r²SCAN+rVV10 gives the gallium bismuth antimonide Ga₂BiSb (space group I-42d) a formation energy from the elements of -0.10 eV per atom.
r²SCAN+rVV10 predicts that alumotantite (aluminium tantalate) has a formation energy from the elements of -3.26 eV per atom.
r²SCAN+rVV10 predicts that the Mn-Fe-Ga compound MnFeGa₂ (space group P4/mmm) has a formation energy from the elements of -0.20 eV per atom.
r2SCAN predicts that the calcium copper phosphide CaCuP (space group P6₃/mmc) has a formation energy from the elements of -1.00 eV per atom.
r2SCAN predicts that RbAg2Sc3Te6 (space group C2/m) has a formation energy from the elements of -1.13 eV per atom.
r²SCANh predicts that the aluminum tantalum oxide AlTa₂O₆ (space group P4₂/mnm) has a formation energy from the elements of -3.09 eV per atom.
HSE06 gives Ca3AlSbO7 (space group I4mm) a formation energy from the elements of -2.58 eV per atom.
rev-vdW-DF2 gives PtTe (space group R-3m) a formation energy from the elements of -0.32 eV per atom.
revTPSS predicts that the titanium lead oxide Ti₃PbO (space group Cmcm) has a formation energy from the elements of -1.11 eV per atom.
r2SCAN predicts that the lithium hafnium silicide LiHf₃Si₃ (space group C2/m) has a formation energy from the elements of -0.68 eV per atom.
r2SCAN predicts that TbOsB2 (space group Pnma) has a formation energy from the elements of -0.63 eV per atom.
r2SCAN predicts that ordered Mg₂.₅Zn₀.₅N₂ (space group Pmmn) has a formation energy from the elements of -0.70 eV per atom.
r²SCAN+rVV10 predicts that Tl4SnSe3 (space group I4/mcm) has a formation energy from the elements of -0.41 eV per atom.
As measured, GeTe (R3m) has a formation enthalpy of -49.6 kJ/mol (at 298 K). HSE06 gives rock-salt germanium monotelluride a formation energy from the elements of -0.03 eV per atom.
r2SCAN gives the barium strontium lead oxide BaSrPb₂O₆ (space group Fm-3m) a formation energy from the elements of -1.85 eV per atom.
r²SCAN+rVV10 gives Sr2NbMoO6 (space group C2/m) a formation energy from the elements of -2.98 eV per atom.
r2SCAN predicts that the silver magnesium indium selenide AgMgInSe₃ (space group C222) has a formation energy from the elements of -0.84 eV per atom.
r²SCAN+rVV10 gives BaSn2O3 (space group C2/c) a formation energy from the elements of -2.02 eV per atom.
r²SCAN0 gives BiAl(BO₃)₂ (space group R-3) a formation energy from the elements of -2.49 eV per atom.
r²SCAN+rVV10 gives K₃Al₂(PO₄)₃ (space group Pna2₁) a formation energy from the elements of -2.75 eV per atom.
Measurements on CrSi (P213) find a formation enthalpy of -0.325 eV/atom (298 K). r2SCAN predicts that FeSi-type chromium monosilicide has a formation energy from the elements of -0.17 eV per atom.
r²SCAN+rVV10 gives Sr₂SnSe₂S₂ (space group Ama2) a formation energy from the elements of -1.61 eV per atom.
PBEsol predicts that the titanium vanadium gallium nitride TiVGaN (space group P6₃mc) has a formation energy from the elements of -1.12 eV per atom.
HSE06 gives Si₇C (space group P-43m) a formation energy from the elements of 0.20 eV per atom.
r2SCAN gives ordered Mg₀.₅Cd₀.₅Ag (space group Fm-3m) a formation energy from the elements of -0.16 eV per atom.
r²SCAN+rVV10 gives Sn₃S₂Br₂ (space group C2/m) a formation energy from the elements of -0.61 eV per atom.
r²SCAN+U predicts that the gold chromium oxide AuCrO₄ (space group P-1) has a formation energy from the elements of -1.00 eV per atom.
r2SCAN gives the tantalum molybdenum boride TaMoB₂ (space group Amm2) a formation energy from the elements of -0.71 eV per atom.
r2SCAN predicts that Mg2Pd3Au (space group Pmmm) (no spin) has a formation energy from the elements of -0.56 eV per atom.
r2SCAN gives In₄Sb₂S₉ (space group P2₁/m) a formation energy from the elements of -0.54 eV per atom.
r2SCAN predicts that the zinc vanadium nitride Zn₂VN₃ (space group Cmc2₁) has a formation energy from the elements of -0.59 eV per atom.
r2SCAN predicts that PtSbSe (space group P213) has a formation energy from the elements of -0.47 eV per atom.